Task: estimate the optPBE-vdW result for Ni<sub>9</sub>Ag<sub>2</sub>AuC<sub>3</sub> (space group P-3m1, No. 164).
Answer: volume 11.5 Å³ per atom

Q: What does HSE06 give for LuNiPb (space group P-62m, No. 189)?
A: The volume is 20.0 Å³ per atom.

Q: What does LDA give for InAl3BAs5 (space group R3m)?
A: The volume is 21.5 Å³ per atom.

Task: estimate the PBEsol result for Sc2PdAg (space group P4/mmm).
Answer: volume 18.4 Å³ per atom

Task: estimate the PBEsol result for Al3In2GaN2As4 (space group Cm).
Answer: volume 19.6 Å³ per atom

Q: What does PBEsol give for Ca<sub>3</sub>Ag<sub>2</sub> (space group P4/mbm, No. 127)?
A: The volume is 27.7 Å³ per atom.

Q: What does PBEsol give for Ta3Cd2 (space group I4/mmm)?
A: The volume is 18.7 Å³ per atom.

Task: estimate the r2SCAN+D3(BJ) result for Zr<sub>4</sub>NbPd<sub>3</sub> (space group P4/mmm, No. 123).
Answer: volume 18.6 Å³ per atom

Task: estimate the MACE-MPA-0 (machine-learned potential) result for Sc2PSb (space group P4/mmm).
Answer: volume 22.3 Å³ per atom

Task: estimate the PET-OMAD-S (machine-learned potential) result for In<sub>3</sub>GaAl<sub>2</sub>P<sub>6</sub> (space group Cm, No. 8).
Answer: volume 22.7 Å³ per atom

Q: What does PET-OMat-S (machine-learned potential) give for PdRhNi<sub>2</sub>AsP (space group P4mm, No. 99)?
A: The volume is 13.2 Å³ per atom.

Task: estimate the AM05 result for ordered Mo<sub>0.5</sub>W<sub>0.5</sub>TlO<sub>4</sub> (space group Immm, No. 71).
Answer: volume 13.9 Å³ per atom

Task: estimate the PBEsol result for Na2ThF6 (space group P-31m).
Answer: volume 15.7 Å³ per atom

Q: What does HSE06+D3(BJ) give for Te<sub>4</sub>AsP<sub>3</sub>S<sub>2</sub> (space group Cm, No. 8)?
A: The volume is 23.1 Å³ per atom.

Q: What does PBEsol give for CaCr<sub>2</sub>O<sub>6</sub> (space group C2/m, No. 12)?
A: The volume is 14.2 Å³ per atom.

Task: estimate the r2SCAN result for Mo3Si4 (space group I4/mmm).
Answer: volume 13.7 Å³ per atom

Task: estimate the MACE-MPA-0 (machine-learned potential) result for Zr3Ti3CoSe2 (space group P-62m).
Answer: volume 17.3 Å³ per atom

Task: estimate the N12 result for Ta<sub>2</sub>RuCo<sub>5</sub> (space group Cmmm, No. 65).
Answer: volume 12.1 Å³ per atom

Q: What does HSE06+D3 give for HgTeCl (space group P-1, No. 2)?
A: The volume is 32.1 Å³ per atom.

Q: What does MACE-MPA-0 (machine-learned potential) give for MgAg2Zn (space group Fm-3m)?
A: The volume is 17.1 Å³ per atom.
In experiments on MgAg2Zn (Fm-3m), the volume is 16.78 Å³/atom (diffraction).

Q: What does r2SCAN give for ScSeS (space group P21)?
A: The volume is 20.9 Å³ per atom.

Q: What does MACE-MPA-0 (machine-learned potential) give for Ce<sub>2</sub>S<sub>3</sub> (space group Pnma, No. 62)?
A: The volume is 23.2 Å³ per atom.
Measurements on it find a volume of 24.27 Å³/atom (diffraction).

Task: estimate the MACE-MPA-0 (machine-learned potential) result for Ga<sub>6</sub>Te<sub>3</sub>S<sub>2</sub> (space group C2/m, No. 12).
Answer: volume 23.5 Å³ per atom

Task: estimate the r2SCAN+rVV10 result for Ta<sub>2</sub>RuCoSi<sub>2</sub> (space group R-3m, No. 166).
Answer: volume 16.0 Å³ per atom